## RePtSe2Te2 (Pm, no. 6)
vdW-DF-cx results
calculated band gap: 0.00 eV

## wurtzite GaP (P63mc)
PBE results
calculated band gap: 1.39 eV
experiment: GaP (wurtzite, P63mc): band gap = 2.13 eV (nanostructure, 4 K)

## ordered GeSe0.25Te0.75 (C2/m, no. 12)
r²SCAN results
calculated band gap: 0.23 eV

## ordered Sn0.5Ge0.5Bi2Te4, atomically thin sheet, uniaxially strained in-plane by -1%, normal to a shortest lattice vector
HSEsol results
remark: doubtful: the k-points may have missed a band edge, or a crossing of bands
calculated band gap: 0.45 eV

## ordered RuGe0.5Si0.5 (P2_1, no. 4), +4.5% [100] uniaxial strain
LDA results
calculated band gap: 0.00 eV
experiment: unstrained RuGe0.5Si0.5 (alloy, P213): band gap = 0.2 eV (electrical transport)

## ordered AsSbS1.5Te1.5 (Cm, no. 8)
HSE06@PBE results
remark: doubtful: the step to a band edge, which was taken from another method's bands, may not hold here
calculated band gap: 0.29 eV

## ordered SrHf0.5Zr0.5O3 (Fm-3m, no. 225), 15 GPa
r2SCANh results
calculated band gap: 5.12 eV

## GeSb2S2Te2, sheet, +0.8% biaxial strain in its plane
HSE06@PBE results
calculated band gap: 1.31 eV